SnSi5C2 (Pmm2) / PBEsol / atomic volume: 14.5 Å³ per atom
Mg-Ni-Ga compound MgNi6Ga (P4/mmm, No. 123) / PBEsol / atomic volume: 11.3 Å³ per atom
Sc2RuRhCo4C2 (I4/mmm, No. 139) / r²SCAN / atomic volume: 12.1 Å³ per atom
BaSr2AlO4F (I4/mcm, No. 140) / HSE06 / atomic volume: 14.8 Å³ per atom
Au-In-Bi compound Au6In2Bi (C2/m, No. 12) / BEEF-vdW / atomic volume: 21.7 Å³ per atom
C10H2F4O2S (P-1, No. 2) / PBEsol+D3(BJ) / atomic volume: 11.2 Å³ per atom [lab value: volume = 11.88 Å³/atom (120 K, diffraction)]
TiGeO4 (C2/m, No. 12), C2/m ordered phase, 25% dissimilar pairs / MACE-MPA-0 (machine-learned potential) / atomic volume: 11.3 Å³ per atom
Mg-Lu-Cu compound MgLuCu2 (Fm-3m, No. 225) / r²SCAN / atomic volume: 17.2 Å³ per atom
CsY5S8 (C2/m) / r²SCAN / atomic volume: 27.5 Å³ per atom
NbWZr2S8 (P3m1) / rVV10 / atomic volume: 21.1 Å³ per atom
Ba5Ga5Sn (P-6m2) / PBEsol / atomic volume: 30.2 Å³ per atom
Ag-Sn compound Ag3Sn (P6_3/mmc, No. 194) / PET-OMat-S (machine-learned potential) / atomic volume: 19.5 Å³ per atom [lab value: Ag3Sn (Pmmn): volume = 18.49 Å³/atom (diffraction)]